First-principles data

[HSE06] ZrSn3S7Te (P3m1): density of states within about 0.4 eV of the Fermi energy = 0.121 states/eV per atom
[GFN1-xTB (tight binding)] NbW3Se8 (Imm2): density of states within about 0.4 eV of the Fermi energy = 0.358 states/eV per atom
[LDA] spinel GeFe2O4: density of states within about 0.4 eV of the Fermi energy = 0.460 states/eV per atom, spin polarization P close to the Fermi level = -98.94 %, largest local spin magnetic moment μ_spin = 3.666 μB [experimental value: ordered moment 3 μB (for Fe, give or take 0.1, in a non-coplanar order with six propagation vectors, by neutron diffraction, on a single crystal)]
[r2SCAN] Fe2Pd9Bi (I4/mmm) (remark: not the ground state): density of states within about 0.4 eV of the Fermi energy = 0.636 states/eV per atom, spin polarization P close to the Fermi level = -41.06 %, largest local spin magnetic moment μ_spin = 3.638 μB
[PBEsol] BaY2Se3 (P-3m1), P3m1 configuration, 17% heteroatomic pairs: density of states within about 0.4 eV of the Fermi energy = 0.387 states/eV per atom
[r2SCAN+SOC] La4PtSeS2 (Imma), Imma configuration, 62% heteroatomic pairs: density of states within about 0.4 eV of the Fermi energy = 0.648 states/eV per atom
[GFN1-xTB (tight binding)] NbS2 (Pa-3) (remark: doubtful: this method may have relaxed the cell to another structure than the given one): density of states within about 0.4 eV of the Fermi energy = 2.238 states/eV per atom, isotropic shear modulus μ (Hill approximation) = 18.69 GPa, Young's modulus E in the Hill approximation = 51.84 GPa, structural energy difference relative to the P63/mmc form = 8.99 meV/atom
[LDA] FePb4 (P4/mcc) (remark: doubtful): density of states within about 0.4 eV of the Fermi energy = 0.725 states/eV per atom
[rev-vdW-DF2] Zr2WTiTe8 (C2/m), -4.5% biaxial strain in the (100) plane: density of states within about 0.4 eV of the Fermi energy = 0.602 states/eV per atom, direction-averaged in-plane stress σip (positive for tension) = -4.446 GPa
[HSE06] TaMo6Cr (C2/m), Cmmm ordered phase: density of states within about 0.4 eV of the Fermi energy = 0.420 states/eV per atom
[rev-vdW-DF2] Mo2VPtSe8 (P2/m), at 2 GPa (remark: doubtful: the average over energy may be far from the value at the Fermi level itself, and can even change the other way): density of states within about 0.4 eV of the Fermi energy = 0.690 states/eV per atom
[GFN1-xTB (tight binding)] SnSi6C3Ge4 (R3m): density of states within about 0.4 eV of the Fermi energy = 0.101 states/eV per atom